Simulation summary

| Crystal | Symmetry | Case | Method | Remark | Result | measured |
|---|---|---|---|---|---|---|
| MgO | P4/mmm | - | LDA | - | volume 14.9 Å³/atom | MgO (Fm-3m): volume = 9.33 Å³/atom (298 K, diffraction) |
| orthorhombic Al2 As5 B2 Ga1 | Imm2 | -2% uniaxial strain parallel to [100] | r2SCAN | - | lowest optical phonon at the zone centre (negative if imaginary) 71.93 cm⁻¹ | - |
| orthorhombic ordered Sn$_{0.75}$Ge$_{0.25}$O$_{2}$ | Pmm2 | - | PBE | - | volume 11.9 Å³/atom | - |
| FeI$_{2}$ (iron(II) iodide) | - | sheet, both in-plane lattice constants changed by +1.2% | RPBE | - | net moment 1.33 μB/atom | - |
| rhombohedral Cr1 Fe3 O8 V2 | R$\bar{3}$m | - | PBE+U | - | energy of formation -2.00 eV/atom | - |
| tetragonal S4 Sn1 Zr1 | P$\bar{4}$m2 | - | LDA | doubtful | density of states within about 0.2 eV of the Fermi level 0.129 states/eV per atom | - |
| cubic Pt1 Si1 V1 | F$\bar{4}$3m | - | PBE | - | energy of formation -0.46 eV/atom | - |
| rhombohedral Al6 As6 Ga1 P1 | R3m | - | optB88-vdW | - | mean electron mass 0.11 m_e | - |
| trigonal C5 Ge3 Sn3 Ti5 | P3m1 | - | rSCAN | - | calculated band gap 0.00 eV | - |
| monoclinic Sn1 Te4 Ti1 | P2/m | - | SCAN | - | calculated band gap 0.00 eV | - |
| cubic MnS$_{2}$ (manganese disulfide) | Fd$\bar{3}$m | - | TPSS | - | net moment 0.97 μB/atom | - |
| monoclinic C1 Cl1 La1 N2 | P2$_{1}$/m | (001) in-plane biaxial strain of +4.5% | PET-OMAD-S (machine-learned potential) | - | volume 16.9 Å³/atom | unstrained C1 Cl1 La1 N2 (P21/m): volume = 15.92 Å³/atom (diffraction) |
| orthorhombic Al6 Ir2 Pt1 | Pmmm | (001) in-plane biaxial strain of +1% | PET-OMAD-S (machine-learned potential) | - | energy relative to the unstrained cell 3.559 meV/atom; mean in-plane stress, positive in tension 3.263 GPa | - |
| vacancy-ordered double perovskite rubidium hexachlorotitanate | - | - | r2SCAN | - | energy of formation -2.12 eV/atom | formation enthalpy = -1767 kJ/mol |
| SnBiInTe4 | - | sheet | HSE06@PBE | - | calculated band gap 0.61 eV | - |
| Bi2FeNiO6 | R3 | - | PBE+U | - | largest spin moment on one atom 4.220 μB | - |
| cubic BaZrO3 | Pm-3m | -2.4% uniaxial strain along [111] | GW (G0W0 from PBEsol) | - | calculated band gap 4.59 eV | unstrained BaZrO3 (perovskite, Pm-3m): band gap = 5.0 eV (powder, optical spectroscopy) |
| hexagonal Re1 Si1 Ti1 | P$\bar{6}$2m | - | optB88-vdW | - | volume 14.5 Å³/atom | - |
| CuPt-ordered InGaSb2 | R3m | -1% uniaxial strain along [0001] | PBE+D3(BJ) | - | volume 32.0 Å³/atom | - |
| orthorhombic Ca$_{2}$RuO$_{4}$ (dicalcium ruthenate) | Cmce | - | SCAN | - | calculated band gap 0.00 eV | - |
| rhombohedral Ga2 Ge3 Se6 | R3m | - | LDA | - | energy of formation -0.36 eV/atom | - |
| HgZnO2 | Cmmm | - | r2SCAN | - | volume 15.2 Å³/atom | - |
| CoCu2In | P4mm | - | PBEsol | - | volume 13.2 Å³/atom | - |
| tetragonal Fe1 Pd4 Pt3 | I4/mmm | in the unit cell of Ni$_{4}$FePt$_{3}$ | PBEsol | - | mean distance to the nearest neighbour 2.584 Å; mean distance from the Pd site to its 12 nearest neighbours 2.603 Å | - |